When monoclinic SrSc<sub>2</sub>O<sub>2</sub> (C2/m) is calculated with r2SCAN, the density is 3.26 g/cm³, the energy above competing phases is 155 meV/atom, the cohesive energy is 5.52 eV/atom and the states at Fermi level is 0.27 per eV per atom. We ran r2SCAN+rVV10 on orthorhombic KMoO<sub>2</sub>(PO<sub>4</sub>) (Fddd) and found that its shear modulus is 22 GPa and its Young's modulus is 56 GPa. We ran r2SCAN on Ni2Pd6Te (Immm) and found that its magnetic moment is 0.3 μB/atom. We ran r2SCAN on monoclinic BaYCuO<sub>3</sub> (C2/c) and found that its volume is 18 Å³/atom. When tetragonal Sr<sub>5</sub>GeP<sub>2</sub> (I-4) is calculated with r2SCAN, the density is 3.60 g/cm³, the energy above competing phases is 67 meV/atom, the cohesive energy is 3.42 eV/atom and the states at Fermi level is 0.19 per eV per atom. We ran PBEsol on orthorhombic Ca<sub>3</sub>Fe<sub>2</sub>B<sub>4</sub>C<sub>4</sub>AsP (Aea2) and found that its volume is 12 Å³/atom. We ran r2SCAN on monoclinic dilithium selenide (C2/m) and found that its magnetic moment is 0.0 μB/atom. When monoclinic Cr<sub>2</sub>Te<sub>2</sub>O<sub>9</sub> (C2/c) is calculated with r2SCAN+rVV10, the density is 6.02 g/cm³, the cohesive energy is 4.50 eV/atom and the states at Fermi level is 0.23 per eV per atom. We ran r2SCAN on trigonal MnNi<sub>2</sub>Al<sub>3</sub> (P-3m1) and found that its shear modulus is 56 GPa and its Young's modulus is 148 GPa. When Sc2Ir (I4/mcm) is calculated with r2SCAN, the volume is 20 Å³/atom. When trigonal Zr<sub>3</sub>C (P-3m1) is calculated with r2SCAN, the formation energy is -0.4 eV/atom. When orthorhombic LaGa<sub>3</sub>N<sub>4</sub> (Pbca) (treated as non-magnetic) is calculated with r2SCAN, the calculated least direct gap is 2.52 eV. When triclinic SbBr<sub>2</sub>Cl<sub>9</sub> (P-1) is calculated with diffusion Monte Carlo on cohesion (with LDA's fixed nodes), the cohesive energy by diffusion Monte Carlo is 1.83 eV per atom. We ran r2SCAN+rVV10 on trigonal MgTi<sub>3</sub>Se<sub>6</sub> (P-31m) and found that its density is 4.98 g/cm³, its cohesive energy is 4.64 eV/atom and its states at Fermi level is 0.463 per eV per atom. We ran r2SCAN+U on InGaV2O6 (Cm) and found that its volume is 11 Å³/atom. We ran r2SCAN on monoclinic La<sub>5</sub>Cu<sub>2</sub>As (P2<sub>1</sub>/c) (treated as non-magnetic) and found that its density is 6.56 g/cm³, its cohesive energy is 4.24 eV/atom and its states at Fermi level is 1.076 per eV per atom. When Mg2Si (Fm-3m) is calculated with r2SCAN, the shear modulus is 51 GPa and the Young's modulus is 119 GPa. When it is measured, the shear modulus is 47.6 GPa (single crystal, isotropic average of measured single-crystal elastic constants) and the Young's modulus is 117.7 GPa. When spinel CoCr2O4 (Fd-3m) is calculated with r2SCAN+U, the shear modulus is 83 GPa and the Young's modulus is 217 GPa. When orthorhombic MgVSe<sub>2</sub> (Pmma) is calculated with HSE06, the calculated least direct gap is 3.09 eV. When trigonal PtMoS<sub>4</sub> (P312) is calculated with r2SCAN+rVV10, the formation energy is -0.7 eV/atom. When rhombohedral WBi<sub>3</sub> (R-3m) is calculated with r2SCAN+rVV10, the magnetic moment is 0.0 μB/atom. When rhombohedral Ga<sub>2</sub>GeO<sub>5</sub> (R-3m) is calculated with r2SCAN, the volume is 12 Å³/atom. When a (10-13)-oriented hexagonal Y<sub>2</sub>NiAs<sub>2</sub> surface (P6<sub>3</sub>/mmc) (treated as non-magnetic) is calculated with r2SCAN, the work function is 3.9 eV. When triclinic SrNbWTe<sub>5</sub> (P-1) is calculated with r2SCAN, the volume is 30 Å³/atom.